## KHg2InSe4 in I222
PBEsol results
remark: without LO-TO splitting
highest phonon wavenumber at q = 0 (without LO–TO splitting): 238 1/cm

## BaAs₃ in C2/m, +1.6% biaxial (001) strain at constant perpendicular cell length
PBEsol results
remark: without LO-TO splitting
highest phonon wavenumber at q = 0 (without LO–TO splitting): 237 1/cm

## LuScCS in R3m
PBEsol results
remark: without LO-TO splitting
highest phonon wavenumber at q = 0 (without LO–TO splitting): 508 1/cm

## hexagonal-diamond Ge in P63/mmc, +1.2% biaxial strain in the (11-20) plane
PBEsol results
remark: without LO-TO splitting
highest phonon wavenumber at q = 0 (without LO–TO splitting): 284 1/cm
lab value: unstrained Ge (4-layer polytype, P63/mmc): highest zone-centre phonon 299 cm⁻¹ (powder, Raman)

## InAl₃Sb₂As₂ in Amm2
PBEsol results
remark: without LO-TO splitting
highest phonon wavenumber at q = 0 (without LO–TO splitting): 338 1/cm

## BaPd in P6₃/mmc
r2SCAN results
remark: without LO-TO splitting
highest phonon wavenumber at q = 0 (without LO–TO splitting): 156 1/cm

## ordered Sc₀.₇₅In₀.₂₅N in Pmmm, biaxially strained by +1.2% in the (010) plane
PBEsol results
remark: without LO-TO splitting
highest phonon wavenumber at q = 0 (without LO–TO splitting): 573 1/cm

## Al₅N₂P₂Sb in R3m, [112̄0] axis strained uniaxially by +0.75%
r2SCAN results
remark: without LO-TO splitting
highest phonon wavenumber at q = 0 (without LO–TO splitting): 724 1/cm